DFT results

1. Al3C5Hf3 (P63/mmc), under an applied pressure of 5 GPa: PET-OMAD-S (machine-learned potential) volume 11 Å³ per atom
2. delafossite CuInO2, +1% isotropic strain within the (0001) plane: revPBE volume 15 Å³ per atom [experiment: unstrained CuInO2 (R-3m): volume 13.60 Å³/atom (diffraction)]
3. InGaZnO4 (R3m): PBE volume 12 Å³ per atom
4. MoNbS3Se (P3m1): LDA volume 18 Å³ per atom
5. ZrO2 (P42/nmc): PBEsol volume 11 Å³ per atom [experiment: volume 11.13 Å³/atom (diffraction)]
6. BaO6Ru2Sr (Amm2): SevenNet-l3i5 (machine-learned potential) volume 13 Å³ per atom
7. CdO7Zn6 (Imm2), +0.8% isotropic strain within the (010) plane: PBEsol volume 12 Å³ per atom
8. Al2GaInSb4 (P3m1), P3m1-type order, 40% pairs of dissimilar atoms: PBEsol volume 30 Å³ per atom
9. AlBi2O6Ru (Fm-3m), under an applied pressure of 8 GPa: PET-OMat-S (machine-learned potential) volume 11 Å³ per atom
10. rhombohedral BaO3Ti (R3m): PBEsol volume 13 Å³ per atom [experiment: volume 12.84 Å³/atom (diffraction)]
11. Ge2Sc2Te5 (P-3m1), +1% isotropic strain within the (0001) plane: LDA volume 27 Å³ per atom
12. Cd5S4Se (Cm), +1% biaxial strain in the (010) plane: Stillinger-Weber (force field) volume 26 Å³ per atom